SrYO in C2/m
functional: r2SCAN+rVV10
V/N: 32.4 Å³/atom

orthorhombic perovskite TiBaO$_{3}$, (011) surface plane
functional: r2SCAN+rVV10
remark: may be polar
surface energy: 1.48 J m⁻²

Co$_{2}$La$_{2}$Ge$_{2}$C in C2/m, monoclinic
functional: r2SCAN
net spin moment: 0.00 μB per atom

cesium vanadium oxide Cs$_{2}$V$_{5}$O$_{13}$ in I4mm, tetragonal
functional: r2SCAN+U
largest atomic magnetic moment: 0.61 μB
magnetization: 0.00 T
energetic preference for ferromagnetism over the lowest-lying alternative ordering: -5 meV per magnetic atom

Mg$_{3}$TeSe$_{2}$ in Cc, monoclinic
functional: DD-RSH-CAM with spin-orbit coupling
computed band gap: 3.89 eV

neodymium manganese nitride Nd$_{2}$MnN$_{3}$ in Immm, orthorhombic, (101) surface plane
functional: r2SCAN
surface energy: 1.45 J m⁻²

MnPd2 in I4/mmm
functional: r2SCAN
net spin moment: 0.00 μB per atom

scandium bismuth telluride Sc$_{2}$BiTe in Pbcm, orthorhombic, (011) surface plane
functional: r2SCAN
workfunction: 3.55 eV

Cu2In2Te3S in C2, (30-1) surface
functional: r2SCAN+rVV10
surface energy: 0.53 J m⁻²

ilmenite-type LiNbO3 in R-3, interstitial O
functional: the study of a defect in DD-RSH-CAM (with r2SCAN's lattice and size correction)
donor ionisation energy E$_{C}$ − E$_{D}$ calculated with DD-RSH-CAM: 4.44 eV
acceptor charge transition level (CTL) of the defect above E$_{V}$ in DD-RSH-CAM: 4.06 eV
DD-RSH-CAM depth of the defect's deepest level from the nearer band edge: 3.02 eV

Ta14AuS2 in R-3
functional: r2SCAN
mass density: 15.81 g/cm³
energy relative to competing phases: 3 meV per atom
cohesive energy E$_{c}$: 7.39 eV atom⁻¹
electronic density of states at the Fermi level N(E$_{F}$): 0.68 per eV per atom

scandium tantalum nitride Sc$_{2}$TaN$_{3}$ in Pnma, orthorhombic, (203) surface plane
functional: r2SCAN+rVV10
surface energy: 1.81 J m⁻²

pyrochlore Sc$_{2}$Si$_{2}$O$_{7}$, B substituting for Si
functional: the study of a defect (r2SCAN, against HSE06's band edges)
defect formation energy at mid-gap under the most favorable growth conditions: 2.65 eV

BaPt$_{2}$Ga$_{5}$ intermetallic in Immm, orthorhombic
functional: r2SCAN
E$_{f}$: -0.70 eV atom⁻¹

ordered inverse spinel SnZn$_{2}$O$_{4}$ in P4$_{3}$22, tetragonal
functional: HSE06
computed band gap: 3.26 eV

mercury indium molybdenum selenide Hg$_{7}$In$_{32}$MoSe$_{24}$ in P1, triclinic, (010) surface plane
functional: r2SCAN+rVV10
surface energy: 0.43 J m⁻²

Al$_{2}$SbP in I$\bar{4}$2d, tetragonal
functional: r2SCAN+rVV10, without spin-orbit coupling, averaged at 300 K, over all directions
average hole effective mass: 0.59 m_0

scandium gallium aluminum nitride Sc$_{11}$GaAl$_{12}$N$_{24}$ in Pm, monoclinic
functional: HSE06
V/N: 12.0 Å³/atom

LiAlSe2 in Pna21
functional: HSE06
computed min. direct gap: 4.18 eV
computed band gap in the presence of spin-orbit coupling: 4.05 eV
mass density: 3.41 g/cm³
energy relative to competing phases: -90 meV per atom
lab value: band gap = 3.6 eV (powder, optical band gap)

potassium zinc selenide K$_{2}$ZnSe$_{2}$ in Ibam, orthorhombic
functional: a fit to the RPA's screening (on r2SCAN's bands)
screening parameter: 1.16 Å⁻¹

SbTeSe$_{4}$ in P$\bar{1}$, triclinic
functional: r2SCAN+rVV10
Wulff area ratio A$_{hkl}$/A$_{total}$ for the dominant form: 30 %
elongation of the crystal's equilibrium form: 1.38
equilibrium morphology sphericity: 0.86

zinc indium tin antimonide ZnIn$_{2}$SnSb$_{4}$ in I$\bar{4}$2m, tetragonal
functional: HSE06+D3
computed band gap: 0.63 eV

Zr$_{2}$CuAl$_{5}$ intermetallic in Pbam, orthorhombic
functional: r2SCAN
square root of the Fermi-surface average of v_F²: 7.80 10⁵ m/s
unscreened plasma frequency along a: 4.83 eV
plasma frequency along the b axis: 4.78 eV
ω$_{p}$ (E ∥ c): 4.86 eV

tin sulfide Sn$_{5}$S$_{7}$ in C2/m, monoclinic
functional: r2SCAN+rVV10
net spin moment: 0.00 μB per atom

Al$_{3}$Ca$_{3}$SbSi$_{2}$O$_{14}$ in P321, trigonal
functional: HSE06
computed band gap: 6.00 eV

titanium vanadium oxide TiV$_{2}$O$_{4}$ in C2/m, monoclinic
functional: r2SCAN+U
largest atomic magnetic moment: 1.87 μB
magnetization: 0.00 T
abs(P(E$_{F}$)): 0.00 %
energetic preference for ferromagnetism over the lowest-lying alternative ordering: -122 meV per magnetic atom

yttrium aluminum selenide Y$_{4}$AlSe$_{3}$ in Pm$\bar{3}$m, cubic
functional: r2SCAN+rVV10
mass density: 5.24 g/cm³
energy relative to competing phases: 19 meV per atom
cohesive energy E$_{c}$: 5.31 eV atom⁻¹
electronic density of states at the Fermi level N(E$_{F}$): 0.28 per eV per atom

LaMg3Rh in P21/m, neutral Mg vacancy
functional: r2SCAN
change in net spin moment caused by a single vacancy: 0.00 μB

CsLaMgTe3 in Cmcm, no. 63
functional: r2SCAN+rVV10
E$_{f}$: -1.52 eV atom⁻¹

vulcanite (CuTe) in Pmmn, orthorhombic
functional: LDA
shear elastic modulus: 19 GPa
Young's modulus: 48 GPa

calcium gallium oxide Ca$_{2}$Ga$_{2}$O$_{5}$ in Ima2, orthorhombic, (100) surface plane
functional: r2SCAN
ΔE$_{ads}$ of undissociated H$_{2}$ at the r²SCAN level: -0.11 eV

lithium scandium carbide LiSc$_{15}$C$_{8}$ in P3m1, trigonal
functional: r2SCAN
shear elastic modulus: 30 GPa
Young's modulus: 80 GPa